First-principles data

crystal & symmetry & system & theory & remark & result & observed \\
\hline
CsRbHOCl & P1 & +1.5% biaxial strain in the (001) plane, other dimensions held & GW (G0W0 from HSE06) & - & computed E_g 6.01 eV & - \\
tetragonal intermetallic AgInSn & I4mm, no. 107 & - & r2SCAN+SOC & - & volume per atom 22.9 A^3/atom & - \\
chalcopyrite copper gallium selenide & I-42d, no. 122 & (110) plane strained biaxially by +2.25% & hybrid DFT (HSE06) & - & volume per atom 22.8 A^3/atom & unstrained CuGaSe2 (I-42d): volume 21.76 Å³/atom (293 K, diffraction) \\
rhombohedral Pb8S3SeTe4 & R-3m, no. 166 & - & DFT (PBEsol) & - & formation enthalpy -0.45 eV per atom & - \\
trigonal Al2GaN2P & P3m1, no. 156 & - & DFT-LDA & - & electronic DOS in a window of about ±0.2 eV centered on the Fermi energy 0.091 states/eV per atom & - \\
rhombohedral intermetallic LaPdCuZn & R3m, no. 160 & (11-20) plane strained biaxially by -1.2% & DFT (PBEsol) & - & electronic DOS in a window of about ±0.2 eV centered on the Fermi energy 0.588 states/eV per atom; mean Fermi speed 4.924 10⁵ m/s; energy relative to the unstrained structure 2.099 meV per atom; average in-plane normal stress (+ tensile, − compressive) -1.584 GPa & - \\
GaNbO4 & I-4m2 & - & DFT (PBEsol) & - & m_h* (harmonic average over directions) 1.248 mₑ; modulus of rigidity (Hill average) 48.02 GPa; VRH-averaged elastic modulus E 132.3 GPa; elastic stiffness coefficient c11 328.9 GPa; elastic stiffness coefficient c12 135.8 GPa & - \\
Ga2NSb & Pmc21 & +2.4% uniaxial strain along [100], other dimensions held & HISS & - & computed E_g 0.00 eV & - \\
orthorhombic intermetallic Rh2CdLi3 & Cmmm, no. 65 & - & r2SCAN+D3(BJ) & - & electronic DOS in a window of about ±0.2 eV centered on the Fermi energy 0.413 states/eV per atom & - \\
orthorhombic Cd3MgSeTe3 & Pmm2, no. 25 & - & DFT (r2SCAN) & - & volume per atom 33.0 A^3/atom & - \\
tetragonal intermetallic Y4FeRuNi2 & I4/mmm, no. 139 & - & DFT (PBEsol) & without LO-TO splitting & highest phonon wavenumber at q = 0 (without LO–TO splitting) 217 cm⁻¹ & - \\
La4Se3SAt4 & Cm & - & DFT-LDA & - & computed E_g 2.10 eV & - \\
zinc-blende cadmium(II) selenide & F-43m, no. 216 & - & DFT (r2SCAN) & - & mean κ_lat (T = 300 K) 8.723 W/(m·K); mean κ_lat of the monoisotopic crystal at T = 300 K 9.038 W/(m·K) & CdSe (wurtzite, P63mc): thermal conductivity 6.2 W/(m K) (single crystal) \\
cubic WO2 (tungsten(IV) oxide) & Fm-3m, no. 225 & (001) plane strained biaxially by +0.5% & hybrid DFT (HSE06) & - & volume per atom 9.5 A^3/atom & unstrained WO2 (P21/c): volume 11.09 Å³/atom (diffraction) \\
rhombohedral Zn5S2Se2Te & R3m, no. 160 & - & Stillinger-Weber (force field) & - & lowest ω_opt(Γ) (< 0 if imaginary) 46.76 cm⁻¹ & - \\
In4N2PAs & Cm & - & DFT (r2SCAN) & - & mean In NN distance 2.235 angstrom & - \\
trigonal BaTa2Se6 (barium tantalum selenide) & P-31m, no. 162 & - & HSE12s & - & elastic stiffness coefficient c13 23.29 GPa; elastic stiffness coefficient c33 30.43 GPa; elastic stiffness coefficient c44 9.59 GPa; Poisson's ratio (Hill) 0.367; polycrystalline P-wave velocity 2.868 km/s; aggregate shear-wave velocity V_S 1.314 km/s & - \\
VMo5Al2 & P-4m2 & - & SevenNet-0 (machine-learned potential) & - & elastic stiffness coefficient c44 72.14 GPa; Poisson's ratio (Hill) 0.338; polycrystalline P-wave velocity 6.362 km/s; aggregate shear-wave velocity V_S 3.145 km/s; Debye temperature derived from elastic moduli 424.4 K & - \\
monoclinic intermetallic Ca2Ag3In & Cm, no. 8 & - & GAM & - & electronic DOS in a window of about ±0.4 eV centered on the Fermi energy 0.538 states/eV per atom & - \\
Na2TlInBr4 & P2/m & - & DFT (PBEsol) & - & volume per atom 30.4 A^3/atom & - \\
CsKNa2Se2 & P4mm & - & PET-OMAD-S+D3(BJ) (machine-learned potential) & - & compression modulus 24 GPa & - \\
tetragonal AlGa2AsSb2 & I-4m2, no. 119 & ε_[110] = -1%, uniaxial & DFT (r2SCAN) & without LO-TO splitting & highest phonon wavenumber at q = 0 (without LO–TO splitting) 272 cm⁻¹ & - \\
trigonal Pd9InSb2 (palladium indium antimonide) & P-3m1, no. 164 & - & hybrid DFT (HSE06) & - & electronic DOS in a window of about ±0.4 eV centered on the Fermi energy 0.270 states/eV per atom & - \\
orthorhombic TeO3 (tellurium(VI) oxide) & Pnnm, no. 58 & - & HSE06+D3(BJ) & without LO-TO splitting & highest phonon wavenumber at q = 0 (without LO–TO splitting) 896 cm⁻¹ & - \\